DFT results

LDA run on Bi3Se4 [R-3m], sheet, 2 layers finished: vacuum work function = 4.87 eV
PBE0@PBE run on gallium aluminum antimonide Ga₂AlSb₃ [Imm2, orthorhombic], (010)-oriented surface, thickness t = 19.5 Å finished: electron affinity = 3.51 eV
LDA run on ordered PbS₀.₅Te₀.₅(112̄0) [P3m1, trigonal], thickness t = 8.6 Å finished: electron affinity = 4.14 eV
PBEsol run on platinum cobalt silicide PtCoSi₄ [R3̄m, rhombohedral], (112̄0)-oriented surface, thickness t = 3.9 Å finished: surface energy γ = 1.59 J/m^2
PBEsol run on HfZrTiN3 [Imm2], (010) surface, 8.9 Å film finished: electronic density of states near the Fermi level (within about 0.2 eV) = 0.455 states/eV per atom
r²SCAN run on HfSi₃O₈ [Immm, orthorhombic] finished: V/N = 9.0 Å³ per atom
revTPSS run on cadmium telluride (CdTe), (101̄0)-oriented slab, thickness of about 12 Å, with substitution of the outermost Te by Se finished: ionization potential = 5.53 eV
PBE run on ordered Sn₀.₅Ge₀.₅ [Fmmm, orthorhombic] finished: electronic density of states near the Fermi level (within about 0.2 eV) = 0.382 states/eV per atom, average band velocity magnitude at E_F = 9.080 10⁵ m/s
PBE run on SnVS₂Se₂ [C2/m, monoclinic], freestanding sheet, 2 ML finished: magnetic moment = 0.15 μ_B/atom
PBE run on ordered W₀.₅Mo₀.₅GeSi(010) [Cmmm, orthorhombic], thickness t = 16.2 Å finished: electronic density of states near the Fermi level (within about 0.2 eV) = 0.359 states/eV per atom
rev-vdW-DF2 run on graphite (carbon) [P6₃/mmc, hexagonal] (remark: without LO-TO splitting) finished: highest phonon wavenumber at q = 0 (without LO–TO splitting) = 1566 cm^-1 [expt.: highest zone-centre phonon 1588 cm⁻¹ (hexagonal graphite, infrared spectroscopy)]
PBEsol run on potassium sodium chloride K₂NaCl₃ [P3̄m1, trigonal], point defect Pb_Na, site fraction 1/4 (remark: doubtful: it includes the strain energy of another functional's geometry) finished: energy of substitution = 3.45 eV
PBEsol run on willemite-II silicon nitride, point defect Al_Si, site fraction 1/12 finished: energy of substitution = 1.16 eV
r2SCAN+D3(BJ) run on ordered Sn₀.₅Ge₀.₅Bi₂Se₄ [Cm, monoclinic], freestanding sheet, 1L (remark: doubtful) finished: electron affinity = 5.66 eV
r²SCAN run on ruthenium nickel silicide RuNiSi₂ [Pmn2₁, orthorhombic], (010)-oriented surface, thickness t = 5.5 Å finished: surface energy γ = 2.90 J/m^2
PBE run on cobalt nickel silicide Co₂NiSi₆ [Immm, orthorhombic] finished: V/N = 12.9 Å³ per atom